Calculated properties

Crystal & Space group & Case & Functional & Remark & Result & expt. \\
\hline
hexagonal Sb2Te & P-3m1 & +1.5% biaxial strain in the (10-10) plane, other dimensions held & LDA+SOC & - & density of states within about 0.2 eV of the Fermi level 0.075 states/eV per atom & - \\
V$_{3}$S$_{5}$Se & Cm & - & r2SCAN+rVV10 & - & density of states within about 0.2 eV of the Fermi level 0.492 states/eV per atom & - \\
WSnS2Se2 & R3m & - & DFT (LDA) & - & density of states within about 0.2 eV of the Fermi level 0.330 states/eV per atom & - \\
K2CrO2 & P-3m1 & - & r2SCAN+rVV10 & - & density of states within about 0.2 eV of the Fermi level 0.155 states/eV per atom; spin polarisation near the Fermi level 0.91 %; largest spin moment on one atom 2.668 μB & - \\
Ti$_{6}$AgSn$_{2}$ & P-62m & - & r2SCAN+SOC & - & density of states within about 0.2 eV of the Fermi level 0.954 states/eV per atom & - \\
AuAg4Sn & C2/m & - & BEEF-vdW & - & density of states within about 0.2 eV of the Fermi level 0.280 states/eV per atom & - \\
YIn & Cmcm & - & optB88-vdW & - & density of states within about 0.2 eV of the Fermi level 1.122 states/eV per atom; mean Fermi velocity 2.892 10⁵ m/s & - \\
La$_{2}$GaSi$_{3}$ & Pmm2 & - & DFT (r2SCAN) & - & density of states within about 0.2 eV of the Fermi level 0.540 states/eV per atom; Drude plasma energy (mean over directions) 4.546 eV; resistivity times mean free path, ρλ (mean over directions) 15.33 10⁻¹⁶ Ω m² & - \\
Y$_{4}$O & Pm-3m & - & hybrid DFT (HSE06) & - & density of states within about 0.2 eV of the Fermi level 1.009 states/eV per atom & - \\
Hf$_{4}$Ni & I4/m & at 6 GPa & DFT (LDA) & - & density of states within about 0.2 eV of the Fermi level 1.191 states/eV per atom & - \\
CSi$_{3}$ & P2/m & - & SCAN & - & density of states within about 0.2 eV of the Fermi level 0.176 states/eV per atom & - \\
cubic antiperovskite AuCa$_{3}$N & - & - & DFT (r2SCAN) & - & density of states within about 0.2 eV of the Fermi level 0.505 states/eV per atom & - \\
B11 TiAg & P4/nmm & +1.2% shear strain between [100] and [001] & DFT (r2SCAN) & - & density of states within about 0.2 eV of the Fermi level 0.405 states/eV per atom; mean Fermi velocity 4.461 10⁵ m/s; energy relative to the unstrained cell 0.487 meV/atom; shear stress 0.755 GPa & - \\
Y$_{2}$ZrScP$_{2}$ & Immm & +1.6% biaxial strain in the (001) plane & DFT (r2SCAN) & - & density of states within about 0.2 eV of the Fermi level 1.095 states/eV per atom; energy relative to the unstrained cell 5.501 meV/atom; mean in-plane stress, positive in tension 2.477 GPa & - \\
CaCuAgSi$_{2}$ & I-4m2 & - & AM05 & - & density of states within about 0.2 eV of the Fermi level 0.288 states/eV per atom & - \\
ordered Hf$_{0.5}$Zr$_{0.5}$Co$_{2}$ & F-43m & - & DFT (PBEsol) & - & density of states within about 0.2 eV of the Fermi level 1.286 states/eV per atom; shear modulus (Hill average) 103.0 GPa; Young's modulus (Hill average) 266.1 GPa; elastic constant C11 325.8 GPa; elastic constant C12 157.7 GPa; elastic constant C44 117.9 GPa & - \\
AlBiS$_{2}$ & P2/c & - & DFT (r2SCAN) & - & density of states within about 0.2 eV of the Fermi level 0.107 states/eV per atom & - \\
NbMoRh2Al4 & P-4m2 & - & DFT (LDA) & - & density of states within about 0.2 eV of the Fermi level 0.744 states/eV per atom & - \\
TaWSSe$_{3}$ & P3m1 & - & r2SCAN+D3(BJ) & - & density of states within about 0.2 eV of the Fermi level 0.437 states/eV per atom & - \\
CoPt & R-3m & - & DFT (r2SCAN) & - & density of states within about 0.2 eV of the Fermi level 0.848 states/eV per atom; mean Fermi velocity 4.234 10⁵ m/s; spin polarisation near the Fermi level -57.60 %; largest spin moment on one atom 2.082 μB & CoPt (P4/mmm): ordered moment = 1.7 μB (powder, for Co, neutron diffraction) \\
SrCaCu2Si2 & P4mm & - & rev-vdW-DF2 & - & density of states within about 0.2 eV of the Fermi level 0.483 states/eV per atom & - \\
Zr$_{6}$Si$_{2}$Al & P-62m & on the lattice of Zr6Ga2Al & DFT (PBEsol) & - & density of states within about 0.2 eV of the Fermi level 1.111 states/eV per atom & - \\
CaCd2GeSi & I4mm & on the lattice of CaAg2GeSi & HSE12+SOC & - & density of states within about 0.2 eV of the Fermi level 0.206 states/eV per atom & - \\
Mn2CoGe & F-43m & - & WC & doubtful & density of states within about 0.2 eV of the Fermi level 1.089 states/eV per atom; mean Fermi velocity 1.318 10⁵ m/s; spin polarisation near the Fermi level 43.48 %; largest spin moment on one atom 3.091 μB & - \\